{"compound": "tetragonal SrC2", "space_group": "I4/mmm", "method": "PBEsol", "volume [Å³/atom]": 18.7, "lab value": "volume = 19.09 Å³/atom (diffraction)"}
{"compound": "wurtzite InP", "space_group": "P63mc", "method": "r2SCAN", "volume [Å³/atom]": 25.7, "lab value": "InP (F-43m): volume = 25.27 Å³/atom (diffraction)"}